SnSi2CGe2 (P3m1), neutral Sn-on-Ge antisite (next to 4 Si), 24-atom cell, from the pure elements / r2SCAN / defect formation energy 1.04 eV
Pb5S4Te(11-20) slab (R-3m), slab thickness = 4.3 Å / PBE / ionization energy 4.80 eV
Sn2SSe3 (Cm), sheet, 1 layer / TPSS (remark: doubtful) / me* 0.32 m₀
palladium(110) slab (Fm-3m), slab thickness = 7.0 Å / PBE / surface energy 1.57 J/m2 [observed: Pd (fcc, Fm-3m): mean surface energy 2.1 J/m²]
Al5P2As3(010) slab (Cm), slab thickness = 4.0 Å / PBEsol / surface energy 0.72 J/m2
Ge2SeS3 (C2) / PBEsol / density 3.651 g/cm³ / nearest-neighbor distance averaged over all atoms 2.254 Å / length of lattice vector a 10.66 Å / cell parameter along the b axis 5.589 Å / cell length c 5.700 Å / cell angle beta (conventional cell) 120.9 deg
Pb4SnSeTe4(11-20) slab (R3m), slab thickness = 9.1 Å / LDA / electron affinity 4.20 eV
MnPd2 (Pnma), neutral Pd vacancy (V_Pd) (site 1 of 2), supercell of 24 atoms / r2SCAN / mean radial shift ⟨Δr⟩ of the defect's first neighbours (negative if inward) -0.035 Å / maximum host-atom displacement 0.107 Å
Nb3MoCN2 (I4mm), neutral antisite N on the C sublattice (N_C), 35-atom supercell, referenced to the pure elements / LDA (remark: doubtful: it includes the strain energy of another functional's geometry) / defect formation energy -2.07 eV
CrMoCN (P3m1) / r2SCAN (remark: doubtful) / density of states N(E) averaged over approximately EF ± 0.2 eV 0.503 states/eV per atom / average electron speed at the Fermi level 4.059 10⁵ m/s
cubic Ag2O (Pn-3m) / r2SCAN / volume per atom 17.9 Å³ per atom [observed: volume 17.98 Å³/atom (diffraction)]
Rb3TaO8 (I-42m) / PBEsol / mean electronic dielectric constant ε∞ 2.787 / mean long-wavelength refractive index 1.669 / optical birefringence (extraordinary minus ordinary) 0.007
Ga2PAs (R3m), Si-on-P substitution (Si_P) (site 1 of 2), 25% Si doping / PBEsol / length of lattice vector a 3.921 Å / cell length c 38.86 Å / doped-site bond distance d_avg, averaged over the 4 nearest neighbours 2.424 Å / relative change in volume per atom 0.994 %
TiSSe (P3m1), neutral Ti vacancy (V_Ti), supercell of 27 atoms / LDA / density of states N(E) averaged over approximately EF ± 0.4 eV 0.345 states/eV per atom
In4AlP3As2 (R3m) / PET-OMat-S (machine-learned potential) / softest optical mode frequency at q = 0 (negative if unstable) 34.46 1/cm
CoMnAs2(100) slab (Pmn2_1), slab thickness = 3.4 Å / PBE / computed bandgap 0.00 eV